ScBi₃Al₂O₉ (C2/m, no. 12) / HISS / computed band gap Eg: 3.21 eV
ZrMoS₂Te₂ (P3m1, no. 156) / r²SCAN+D3(BJ) / computed band gap Eg: 0.00 eV
In₄Al₂Sb₃As₃ (P4̄m2, no. 115), (001) in-plane biaxial strain of -2.4% / HSE / computed band gap Eg: 0.40 eV
CaY₂Au₂AgIn₃ (Ima2, no. 46) / HSE / computed band gap Eg: 0.00 eV
ErFeGa₅ (P4/mmm, no. 123) / HSE03 / computed band gap Eg: 0.00 eV
Cd₃SnSeTe₃ (R3m, no. 160) / HSE / computed band gap Eg: 0.00 eV
ScAlO₃ (P6₃/mmc, no. 194) / HSE / computed band gap Eg: 4.55 eV
HgCd₂S₂Te (P3m1, no. 156), fixed HgZn₂S₂Te cell / HSE / computed band gap Eg: 0.16 eV
TaIr₃Al₂ (P6₃/mmc, no. 194) / GGA-PBEsol / computed band gap Eg: 0.00 eV
Ba₃Ca₂Nb₄O₁₅ (P3m1, no. 156), fixed Ba₃Sr₂Nb₄O₁₅ cell / DD-PBE0 / computed band gap Eg: 4.39 eV
2H graphite (C), uniaxial strain ε = +1.5% along [11̄00] / mTASK / computed band gap Eg: 0.00 eV; vs measured: unstrained C (graphite, P63/mmc): band gap = 0.0 eV (0 K)
chalcopyrite CuGaS₂ / HSE (remark: doubtful: two programs disagree under PBEsol) / computed band gap Eg: 2.20 eV; vs measured: band gap = 2.4 eV (chalcopyrite)